Measurements on RbF (NaCl structure, Fm-3m) find a Young's modulus of 33.35 GPa (polycrystal, 298 K, Voigt-Reuss-Hill average of single-crystal constants, from single-crystal elastic constants). Measurements on RbF (rock salt, Fm-3m) find a Poisson's ratio of 0.299 (295 K, Hill average of single-crystal constants, ultrasonic pulse), a longitudinal speed of sound of 3.416 km/s (295 K, Hill average of single-crystal constants, ultrasonic pulse) and a transverse speed of sound of 1.82 km/s (polycrystal). Measurements on RbF (rocksalt, Fm-3m) find a shear modulus of 13 GPa. hexagonal RbF (#194) was studied in MACE-MPA-0 (machine-learned potential), where its Hill shear modulus equals 5.09 GPa, its Hill Young's modulus E_H equals 14.28 GPa, its energy difference ΔE vs. the rock salt (B1) structure equals 36.10 meV per atom, its Poisson's ratio (Voigt–Reuss–Hill average) equals 0.402, its longitudinal sound speed in the polycrystalline material equals 3.163 km/s and its transverse sound velocity v_t of the polycrystalline aggregate equals 1.279 km/s.
Within B3LYP, In4Te2SeS (P3m1) (+6.75% shear strain between [0001] and [1-100]) (remark: doubtful: the step to a band edge, which was taken from another method's bands, may not hold here) is found to have a calculated energy gap of 0.91 eV.
Within PET-MAD-S 1.6 (machine-learned potential), monoclinic W3MoSi8 (#10) is found to have a V/N of 13.3 Å³/atom.
Within LDA, Hg3CdS2Te2 (P4/mmm) (at 3 GPa) is found to have a calculated energy gap of 0.00 eV.
monoclinic In2AlSb3 (#8) was studied in rev-vdW-DF2, where its energy difference ΔE with respect to the Cm arrangement having 44% dissimilar-atom pairs equals -6.048 meV per atom.
β-tin-type InSb (I-4m2) was studied in LDA, where its density of states within about 0.2 eV of the Fermi energy equals 0.418 states/eV per atom and its mean carrier speed at the Fermi energy equals 11.67 10⁵ m/s.
Within MACE-MPA-0 (machine-learned potential), orthorhombic CrFeB2 (#26) is found to have a formation energy from the elements of -0.39 eV/atom.
Within MACE-MPA-0 (machine-learned potential), hexagonal InAlP2 (#187) is found to have a Hill shear modulus of 25.32 GPa, a Hill Young's modulus E_H of 67.80 GPa, a Poisson's ratio (Voigt–Reuss–Hill average) of 0.339, a longitudinal sound speed in the polycrystalline material of 5.254 km/s, a transverse sound velocity v_t of the polycrystalline aggregate of 2.595 km/s and a θ_D from elastic constants of 307.2 K.
As measured, PtSi (Pnma) has a formation enthalpy of -120 kJ/mol, or -0.62 eV/atom (298.15 K). PtSi (P63/mmc) was studied in PBEsol, where its formation energy from the elements equals -0.63 eV/atom.
Within r2SCAN, orthorhombic ZrTi3N4 (#65) is found to have a density of states within about 0.2 eV of the Fermi energy of 0.415 states/eV per atom.
orthorhombic RuPd2Ni3Si3 (#38) was studied in revPBE, where its formation energy from the elements equals -0.55 eV/atom.
Within PBE, InGaBi2 (R3m) (+1.6% biaxial strain in the (0001) plane) is found to have a density of states within about 0.2 eV of the Fermi energy of 0.110 states/eV per atom.
Within PET-OMat-S+D3(BJ) (machine-learned potential), YGdO3 (P3m1) (+2% uniaxial strain along [1-100]) is found to have a V/N of 13.8 Å³/atom.
When Ag2Se (P212121) is measured, the volume is 19.86 Å³/atom (290 K, diffraction). Within PBEsol, Ag2Se (Pn-3m) is found to have a V/N of 29.2 Å³/atom.
rhombohedral Mg5Au (#155) was studied in EAM (force field), where its V/N equals 21.3 Å³/atom.
Within r2SCAN+D3(BJ), trigonal Al2NP (#156) is found to have a mass per unit volume of 3.030 g/cm³, a mean nearest-neighbour distance of 2.064 Å, a length of lattice vector a of 3.329 Å, a lattice parameter c of 16.95 Å and an average distance from the Al site to its first coordination shell of 2.104 Å.
Within HSE06, orthorhombic SiGe (#51) is found to have a calculated smallest direct gap of 1.157 eV.
trigonal Ti3VAl2C2 (#156) (+2% (0001) biaxial strain) was studied in PBEsol, where its V/N equals 13.5 Å³/atom.
Within MACE-MPA-0 (machine-learned potential), Sn4SeTe7 (Pm) (remark: doubtful: it includes the strain energy of another functional's geometry) is found to have a formation energy from the elements of -0.15 eV/atom.
Within PBEsol, trigonal InAl3N4 (#156) ((0001) biaxial strain, ε_∥ = +2%, ε_⊥ = 0) is found to have a m_e* of 0.25 m0.
Within PBEsol, a two-dimensional structure of WMoSe4 (lattice fixed to that of WMoS4) is found to have a mean nearest-neighbour distance of 2.497 Å, a vertical distance between the top and bottom atoms of 3.437 Å and a mean Se-site bond distance (CN = 3) of 2.499 Å.
rhombohedral PtAl3 (#166) was studied in r2SCAN, where its formation energy from the elements equals -0.43 eV/atom.
Within optB88-vdW, a two-dimensional structure of SnSeTe (lattice fixed to that of MoSeTe) (remark: doubtful) is found to have a density of states within about 0.2 eV of the Fermi energy of 0.596 states/eV per atom.
rhombohedral Li2TaVO6 (#148) was studied in r2SCAN, where its m_e* equals 0.68 m0.